Crystal	Symmetry	Case	Method	Remark	Result	expt.
GePbSe$_2$Te	-	nanosheet, double layer, interlayer rotation 180°, Se–Se eclipsed across the interface	rVV10	doubtful	work function 5.98 eV	-
C$_2$TaV	P$\bar{6}$m2	-	DFT-PBE	-	ΔH$_f$ -0.14 eV per atom	-
CTaV	P3m1	-	SevenNet-0 (machine-learned potential)	-	B$_0$ 200 GPa	-
CuPt-ordered AsIn$_2$Sb	-	-	SevenNet-0 (machine-learned potential)	-	ΔH$_f$ -0.16 eV per atom	-
CdMgO$_4$Zn$_2$	P$\bar{4}$m2	superlattice period 1 + 1	DFT (LDA)	-	D$_{calc}$ 5.548 g/cm^3; mean nearest-neighbour (NN) spacing 1.981 Å; unit cell dimension a 3.270 Å; unit-cell parameter c 9.280 Å; mean nearest-neighbour (NN) distance of magnesium for a coordination number of 4 1.952 Å; mean nearest-neighbour (NN) distance of cadmium for a coordination number of 4 2.164 Å	-
CNNbTa	P3m1	superlattice period 2 + 2	MACE-MPA-0 (machine-learned potential)	-	Voigt–Reuss–Hill shear modulus 113.7 GPa; Young's modulus (Voigt–Reuss–Hill average) 305.9 GPa; maximum zone-centre phonon frequency ω$_{max}$ of the modelled cell 549.5 cm⁻¹; Poisson's ratio from the Hill-averaged bulk and shear moduli 0.345; longitudinal sound speed in the polycrystalline material 6.601 km/s; aggregate shear-wave velocity V$_S$ 3.214 km/s	-
AsIn$_6$P$_5$	Cm	-	DFT-PBEsol	-	mean nearest-neighbour (NN) distance of indium for a coordination number of 4 2.559 Å	-
Al$_2$CuNi$_2$RuTi$_2$	P4mm	superlattice period 2 + 2	WC	-	ΔH$_f$ -0.52 eV per atom	-
indium monosulfide	-	nanosheet, 180°-twisted bilayer, S-on-In stacking	revPBE	-	IP 6.05 eV	-
HfO$_8$SnTiZr	C222	superlattice period 2 + 2	DFT-PBEsol	-	volume per atom 13.3 Å^3/atom	-
AgIn$_2$NaSe$_4$	I$\bar{4}$	superlattice period 1 + 1	DFT (LDA)	doubtful: it includes the strain energy of another functional's geometry	ΔH$_f$ -0.55 eV per atom	-
AgAlCuPt	P4/mmm	superlattice period 1 + 1	DFT-r2SCAN	-	electronic density of states near the Fermi level (within about 0.4 eV) 0.266 states/eV per atom	-
CoCu$_2$Ni	P2/m	superlattice period 1 + 1	MACE-MPA-0 (machine-learned potential)	-	volume per atom 11.4 Å^3/atom	-
CdHgS$_2$Se$_2$Zn$_2$	P3m1	superlattice period 3 + 3	DFT-r2SCAN	-	D$_{calc}$ 5.708 g/cm^3; mean nearest-neighbour (NN) spacing 2.419 Å; unit cell dimension a 4.080 Å; unit-cell parameter c 40.31 Å; mean nearest-neighbour (NN) distance of mercury for a coordination number of 4 2.577 Å; mean nearest-neighbour (NN) distance of cadmium for a coordination number of 4 2.560 Å	-
GaInSb$_2$	P3m1	-	PET-OMat-S (machine-learned potential)	-	volume per atom 33.4 Å^3/atom	-
C$_2$Hf$_3$N$_2$Zr$_3$	R3	superlattice period 1 + 1	PET-OMat-S (machine-learned potential)	-	volume per atom 14.7 Å^3/atom	-
Al$_2$AsBi	P$\bar{4}$m2	-	DFT-PBEsol	-	Voigt–Reuss–Hill shear modulus 29.84 GPa; Young's modulus (Voigt–Reuss–Hill average) 75.93 GPa; elastic stiffness coefficient c$_{11}$ 102.5 GPa; elastic stiffness coefficient c$_{12}$ 22.97 GPa; elastic stiffness coefficient c$_{13}$ 41.64 GPa; elastic stiffness coefficient c$_{33}$ 82.73 GPa	-
GeS$_4$Si	Pbcm	superlattice period 2 + 2	r2SCAN+D3(BJ)	-	effective mass of electrons 0.88 m₀	-
GeSb$_2$Se$_4$	-	nanosheet, 2L, parallel orientation, Se eclipsing Se	DFT (LDA)	doubtful	work function 4.82 eV	-
AsCdMg$_2$P	P$\bar{4}$m2	superlattice period 4 + 4	DFT-PBEsol	-	ΔH$_f$ -0.36 eV per atom	-
titanium nitride	P6$_3$/mmc	-	DFT-r2SCAN	-	volume per atom 9.5 Å^3/atom	TiN (Fm-3m): volume = 9.49 Å³/atom (diffraction)
Bi$_2$MnTe$_4$	-	nanosheet	PBE+D3(BJ)	-	largest on-site spin moment 4.171 Bohr magnetons	-
rhodochrosite (MnCO3)	R-3c	-	DFT-PBEsol	not the ground state	calculated bandgap 1.61 eV	-
MnFeNi	I4mm	-	DFT (LDA)	doubtful: it includes the strain energy of another functional's geometry	ΔH$_f$ 0.00 eV per atom	-
BaNbO$_6$SrTi	P4mm	superlattice period 1 + 1	DFT-PBEsol	-	calculated bandgap 0.00 eV	-
Br$_6$CdCs$_2$Pb	P4/mmm	superlattice period 1 + 1	PBEsol+D3(BJ)	-	calculated bandgap 0.68 eV	-
TaWMo2As2P2	Pm	1 + 1 superlattice	MS2	-	electronic density of states near the Fermi level (within about 0.4 eV) 0.462 states/eV per atom	-
TiVGe2Si2	P2	2 + 2 superlattice	DFT-PBE	-	electronic density of states near the Fermi level (within about 0.4 eV) 0.424 states/eV per atom	-
Ge2STe	Cm	-	PET-MAD-S 1.6 (machine-learned potential)	doubtful: it relaxed to a cell whose proportions differ from the given one's by over 8%	volume per atom 24.9 Å^3/atom	-
HfSe2	-	sheet, two layers, turned 180°, Se over a deeper Se	HSE06+D3(BJ)-ATM	doubtful	electron affinity 4.85 eV	-
rocksalt sodium chloride	-	-	r2SCAN+D3(BJ)	-	effective mass of electrons 0.40 m₀	-
rhombohedral bismuth ferrite	-	-	SevenNet-l3i5 (machine-learned potential)	not the ground state	volume per atom 12.9 Å^3/atom	volume = 12.40 Å³/atom (10 K, diffraction)